Computed values

Q: What does PBEsol give for PtNiAl3 (P3m1) (at 12 GPa)?
A: The cell volume per atom is 14 Å³ per atom.

Q: What does PBE give for lanthanum aluminate (I4/mcm, no. 140)?
A: The cell volume per atom is 11 Å³ per atom.
In the lab, LaAlO3 (Pm-3m) shows a volume of 11.08 Å³/atom (diffraction).